{"compound": "CoBr2", "space_group": "P-3m1, #164", "method": "rev-vdW-DF2", "remark": "open d shells are described poorly without a U; on a k-mesh that can miss the band edges", "calculated band gap [eV]": 0.2, "expt.": "CoBr2 (P-3m1): band gap = 3.0 eV (film, 1 layer, scanning tunnelling spectroscopy)"}
{"compound": "NiSi2", "space_group": "Fm-3m, #225", "system": "Si vacancy defect", "method": "r2SCAN", "remark": "not checked against measurements", "relaxation volume [Å³]": -8.7, "slope of the formation energy with tensile biaxial strain in the (001) plane [meV/%]": 54, "slope of the formation energy with tensile strain under uniaxial stress along [100] [meV/%]": 16}
{"compound": "free-standing (111) slab of polar orthorhombic (Pca21) HfO2 with 5 cation layers", "system": "polar axis c, in-plane lattice relaxed, with areas as cut, with 1 × (OH⁻ added on the positive face and H⁺ added on the negative face) per 45 Å² cell", "method": "r2SCAN+rVV10", "remark": "not checked against measurements; sensitive to the arrangement of H; the k-mesh can miss a band edge", "ionisation energy (polarization's positive face) [eV]": 6.46, "ionisation energy (polarization's negative face) [eV]": 6.42, "electron affinity (polarization's positive face) [eV]": 1.80, "electron affinity (polarization's negative face) [eV]": 1.76, "calculated band gap (counting any surface states) [eV]": 4.7}
{"compound": "gas-phase EI fragmentation pathway CHF2Cl + e⁻ → CF2Cl + H⁺ + 2e⁻", "method": "CCSD(T)//ωB97X-D3(BJ)", "thermochemical threshold energy at 0 K [eV]": 17.93}
{"compound": "decomposition of surface-bound CH3C(C)C(C)CH3 to surface-bound CH3C(C)C(C)CH2 and hydrogen adatom on Ru(10-11)", "method": "harmonic transition-state theory on rev-vdW-DF2", "remark": "this method missed its lab check on barriers", "log10 of the forward rate constant in s⁻¹ (200 °C)": 4.7, "log10 of the forward rate constant in s⁻¹ (300 °C)": 6.1, "log10 of the forward rate constant in s⁻¹ (400 °C)": 7.0, "log10 of the backward rate constant in s⁻¹ (300 °C, per site at unit coverages)": 6.1}
{"compound": "Ta(CH3)3 adsorbed on Si-terminated TaSi2(10-12)", "method": "RPBE//rev-vdW-DF2", "remark": "the same calculation in rev-vdW-DF2 missed its lab check; the surface itself rearranges", "formation energy (against Ta(s), CH4(g) and H2(g)) [eV]": 2.62}
{"compound": "amorphous Al2O3 surface bearing 7.2 OH groups per nm²", "system": "reaction [C5H7O2]* + Mo(PhEt)2 → [C5H7O2]Mo(PhEt)* + PhEt (Mo(PhEt)2 = bis(ethylbenzene)molybdenum) at a full inhibitor layer of acetylacetone (enol) (bound by Hacac + OH* → C5H7O2* + H2O; 3.6 per nm²), 1.11 nm² of surface per supercell", "method": "HSE06-D3(BJ)//r2SCAN+rVV10", "remark": "not checked against measurements; from a constrained structure, not a true saddle; one patch of a glass that a learned potential made; the slab has a lower form; the top may be a constrained point on the way into the layer; the true top may be higher", "transition-state energy (relative to the separated reactants) [eV]": 1.92}
{"compound": "In–Ba pair (neutral atoms, isolated)", "system": "zero of energy at infinitely separated atoms, lowest electronic state obtained", "method": "scalar-relativistic Hartree-Fock", "remark": "not checked against measurements", "interaction energy (2.4 Å apart) [eV]": 2.641, "interaction energy (2.6 Å apart) [eV]": 1.144, "interaction energy (2.8 Å apart) [eV]": 0.322}
{"compound": "the aqueous cleavage of the Si-Si bond of SiF3-SiH3 (a cluster model of silicon) by OH⁻", "system": "3 further explicit waters, etchant at 1 mol/L, associative path", "method": "r2SCAN-D4/SMD//B3LYP-D4", "remark": "this method missed its lab check", "Gibbs energy barrier at 25 °C (largest rise from the reactants or any minimum reached first) [kJ/mol]": 68.3, "log10 of the Eyring rate per bond in s⁻¹ (25 °C, 1 mol/L of etchant)": 0.8}
{"compound": "NbB2", "space_group": "P6/mmm", "system": "Co migration by the vacancy mechanism, on Nb's site, paired with a vacancy of Nb", "method": "optB86b-vdW on r2SCAN geometries", "remark": "not checked against measurements", "solute-vacancy binding energy (positive if they attract) [eV]": -0.02}
{"compound": "gaseous SiCl3(NEt2)", "system": "name: trichloro(diethylamino)silane", "method": "ωB97M-V without VV10//ωB97X-D3(BJ)", "dipole moment [D]": 2.77}
{"compound": "TiN (100), bare", "system": "MoO2Cl2 adsorbed on a full inhibitor layer of benzenethiol (bound by PhSH → C6H5S* + ½ H2; 2.8 per nm²), 10 Pa gas pressure, 1.78 nm² cell", "method": "transition-state theory on rev-vdW-DF2//r2SCAN+rVV10", "remark": "not checked against measurements; with estimated vibrations", "log10 of the equilibrium fractional coverage by the intact molecule, ignoring reactions (400 °C)": -7.4}